DFT results

According to HSE06@PBE, a (010)-oriented surface of monoclinic HfZrSe4 (space group P21/m) (7.9-Å-thick slab) has an electron affinity (EA) of 3.8 eV.
According to PBE+D3(BJ), tetragonal NaGaSe2 (space group I4/mcm) (remark: doubtful: it includes the strain energy of another functional's geometry) has a heat of formation of -0.9 eV/atom.
At the r2SCAN+D3(BJ) level, Hf2SnS6 (space group C2/m) shows a heat of formation of -1.4 eV/atom.
According to GGA-PBEsol, the (11-20) surface of WSiC2 (space group R3m) (4.6 Å film) has a surface energy per unit area of 2.2 J m-2.
At the optB88-vdW level, a neutral indium vacancy (next to 1 In and 3 Se) in rhombohedral In2SeS (space group R3m) (supercell size: 28 atoms) shows a calculated largest eigenvalue gap in the neighborhood of the Fermi level of 0.853 eV and a calculated ε(lowest unoccupied) − ε(highest occupied) of 0.000 eV.
According to PET-OMAD-S+D3(BJ) (machine-learned potential), a sheet of Bi4Sb2Se3Te6 (space group Cm) (2 layers) has an energy of cleavage of 0.7 J m-2.
According to GGA-PBE, a (11-20)-oriented surface of rhombohedral Cu2InAlO4 (space group R-3m) (7.7-Å-thick slab) has an electron affinity (EA) of 4.2 eV.
According to optB88-vdW, a (001)-oriented surface of orthorhombic Au2AgSn (space group Cmcm) (7.4-Å-thick slab) has a workfunction of 4.9 eV.
According to PET-OMat-S (machine-learned potential), a 2D form of 4H(b)-tantalum diselenide (1 ML) (remark: doubtful: it includes the strain energy of another functional's geometry) has a heat of formation of -0.8 eV/atom.
At the GGA-PBEsol level, orthorhombic ScHfCo2In (space group Cmmm) shows a density of states within about 0.4 eV of the Fermi energy of 0.982 states/eV per atom.
According to PET-MAD-S 1.6 (machine-learned potential), trigonal Mg3S2Te (space group P31m) has an elastic stiffness coefficient c44 of 15.49 GPa and an ω_max(Γ) of the simulation cell of 358.0 cm^-1.
At the GGA-PBE level, Lu2TaNbO8 (space group P2) (remark: doubtful) shows a heat of formation of -3.2 eV/atom.
In experiments on HfO2 (phase not stated), the electron affinity is 2.7 eV. According to r²SCAN, a (001)-oriented surface of orthorhombic hafnium oxide (HfO2) (space group Pbca) (5.0-Å-thick slab) has an electron affinity (EA) of 3.9 eV.
According to MACE-MPA-0 (machine-learned potential), neutral lutetium on the cobalt site in tetragonal LuCoMnSi2 (space group I-4m2) (25-atom supercell, referenced to the pure elements) has a formation enthalpy of 3.0 eV.
At the PW91 level, a (001)-oriented surface of monoclinic Co2SbAsS2 (space group P21) (17.2-Å-thick slab) (remark: doubtful: it includes the strain energy of another functional's geometry) shows a surface energy per unit area of 0.9 J m-2.
Experimentally, Fe0.5Ni0.5 (alloy, Fm-3m) has an ordered moment of 2.6 μB (for Fe, neutron diffraction and magnetometry). At the GGA-PBE level, monoclinic NiFe (space group C2/m) shows a density of states within about 0.2 eV of the Fermi energy of 0.869 states/eV per atom, an average Fermi velocity of 3.031 10⁵ m/s, a spin polarisation of the electronic states near the Fermi level of -62.66 % and a largest on-site spin moment of 2.628 Bohr magnetons.
According to SevenNet-0 (machine-learned potential), the (10-10) surface of TaNbC2 (space group P-3m1) (8.1 Å film) has a surface energy per unit area of 2.1 J m-2.
According to DFT-LDA, trigonal MoSi3C4 (space group P3m1) has a density of states within about 0.4 eV of the Fermi energy of 0.236 states/eV per atom.
At the DFT-LDA level, a 2D form of rhombohedral Li2ReCl6 (space group R-3) (1 ML) (remark: doubtful: it includes the strain energy of another functional's geometry) shows a heat of formation of -1.4 eV/atom.
At the GGA-PBE level, a 2D form of molybdenum disulfide (MoS2) shows an electron affinity (EA) of 4.3 eV.
According to r2SCAN+rVV10, a (010)-oriented surface of FeB-type YPt (4.5-Å-thick slab) (remark: doubtful: it includes the strain energy of another functional's geometry) has a surface energy per unit area of 1.6 J m-2.
At the GGA-PBE level, monoclinic TiNbAl6 (space group C2/m) shows a density of states within about 0.2 eV of the Fermi energy of 0.334 states/eV per atom.
In the lab, undoped Sb2Te3 (layered quintuple-layer structure, R-3m) shows a band gap of 0.2 eV (scanning tunneling spectroscopy). At the DFT-LDA level, a magnesium-on-antimony substitution in rhombohedral antimony telluride (7.14% Mg doping) shows a calculated largest eigenvalue gap in the neighborhood of the Fermi level of 0.321 eV and a calculated ε(lowest unoccupied) − ε(highest occupied) of 0.000 eV.
At the r²SCAN level, a neutral gallium vacancy in trigonal GaAlBAs3 (space group P3m1) (supercell size: 24 atoms) shows a largest on-site spin moment of 0.246 Bohr magnetons.
According to MACE-MPA-0 (machine-learned potential), rhombohedral In2AlGaO6 (space group R3) has an aggregate shear-wave velocity V_S of 3.571 km s⁻¹ and a Debye characteristic temperature from elastic data of 533.4 K.
According to rSCAN, a phosphorus-on-sulfur substitution (8-fold site) in tetragonal KCu4S3 (space group P4/mmm) (1/12 substitution) (remark: doubtful: it includes the strain energy of another functional's geometry) has a substitution energy E_sub of 0.0 eV.
According to LAK, monoclinic NbTaTi2O8 (space group C2/m) (remark: doubtful: it includes the strain energy of another functional's geometry) has a heat of formation of -3.2 eV/atom.
According to PET-OMAD-S (machine-learned potential), monoclinic YSc4N5 (space group C2/m) has a heat of formation of -2.0 eV/atom.
According to revPBE, a (11-20)-oriented surface of rhombohedral potassium lutetium tetrafluoride (KLuF4) (space group R-3m) (7.8-Å-thick slab) (remark: doubtful: it includes the strain energy of another functional's geometry) has a surface energy per unit area of 0.1 J m-2.
According to PBE+D3(BJ), neutral gallium on the indium site in hexagonal InGaSSe (space group P-6m2) (32-atom supercell, referenced to the pure elements) (remark: doubtful) has a formation enthalpy of -0.2 eV.
At the PET-OMat-S (machine-learned potential) level, PtNiCu2 (space group C2/m) shows a Voigt–Reuss–Hill shear modulus of 67.97 GPa, a VRH Young's modulus of 181.4 GPa, a Voigt-Reuss-Hill Poisson ratio ν_VRH of 0.334, a longitudinal sound velocity v_l (polycrystalline) of 4.661 km s⁻¹, an aggregate shear-wave velocity V_S of 2.325 km s⁻¹ and a Debye characteristic temperature from elastic data of 334.0 K.
As measured, undoped AlAs (F-43m) has a band gap of 2.17 eV (300 K). At the GGA-PBE level, Hg substituting for Al in zinc-blende AlAs (space group F-43m) (1 in 27) shows a calculated largest eigenvalue gap in the neighborhood of the Fermi level of 1.308 eV and a calculated ε(lowest unoccupied) − ε(highest occupied) of 0.000 eV.